[r²SCAN+D4] triclinic Hg₇Al₂Cl₈ [P1̄]: volume per atom = 27.6 Å³/atom
[r²SCAN+rVV10] trigonal Rb₂Au₃As₂ [P3̄m1]: volume per atom = 32.4 Å³/atom
[DFT-PBE] rhombohedral K₂LiAlF₆ [R3̄m]: volume per atom = 13.2 Å³/atom [expt.: volume = 12.56 Å³/atom (diffraction)]
[DFT (r2SCAN)] cubic LiEuAlF₆ [F4̄3m]: volume per atom = 12.1 Å³/atom
[DFT (r2SCAN)] rhombohedral ScBO₃ [R32]: volume per atom = 10.5 Å³/atom [expt.: ScBO3 (R-3c): volume = 9.93 Å³/atom (diffraction)]
[DFT (r2SCAN)] monoclinic Ag₂(HF₂)F₅ [C2]: volume per atom = 13.5 Å³/atom
[DFT (r2SCAN)] orthorhombic Gd₂S₃ [Pnma]: volume per atom = 22.2 Å³/atom [expt.: volume = 22.06 Å³/atom (293 K, diffraction)]
[DFT (r2SCAN)] monoclinic KMn₃O₆ [P2/m]: volume per atom = 12.9 Å³/atom
[DFT (r2SCAN)] CrO2 [I4/m]: volume per atom = 11.6 Å³/atom [expt.: CrO2 (P42/mnm): volume = 9.50 Å³/atom (diffraction)]
[DFT (r2SCAN)] MoRuSi [Pnma]: volume per atom = 13.9 Å³/atom
[DFT-PBE] tetragonal DyMg₇ [P4/mmm], spin polarization neglected: volume per atom = 23.9 Å³/atom
[hybrid DFT (HSE06)] Fe3CrO6 [R32]: volume per atom = 9.9 Å³/atom
[DFT-PBE] tetragonal Y₂Ti₅GaGe₂ [I4/mmm]: volume per atom = 19.1 Å³/atom
[DFT (r2SCAN)] hexagonal MnPdP [P6̄2m]: volume per atom = 14.5 Å³/atom
[DFT (r2SCAN)] monoclinic Ba₂Cr₅O₁₀ [C2/m]: volume per atom = 13.6 Å³/atom
[DFT-PBE] NaCl-type LaBi: volume per atom = 36.9 Å³/atom
[DFT (r2SCAN)] monoclinic Li₃FeN₂ [Pm]: volume per atom = 9.1 Å³/atom
[DFT (r2SCAN)] tetragonal U₂Os₂C [P4/mmm], spin polarization neglected: volume per atom = 16.6 Å³/atom
[r²SCAN+U] orthorhombic PbNiO₃ [Pnma]: volume per atom = 11.3 Å³/atom
[HSEsol] Tl2Te3 [C2/c]: volume per atom = 32.4 Å³/atom [expt.: Tl2Te3 (Cc): volume = 32.91 Å³/atom (diffraction)]
[r²SCAN+rVV10] tetragonal SrCuTeF [P4/nmm]: volume per atom = 20.3 Å³/atom
[r²SCAN+rVV10] cubic Cs₂NaVBr₆ [Fm3̄m]: volume per atom = 31.6 Å³/atom
[DFT-PBE] KCrI3 [Pnma]: volume per atom = 36.7 Å³/atom
[DFT (r2SCAN)] triclinic CaU₃O₁₀ [P1̄]: volume per atom = 15.8 Å³/atom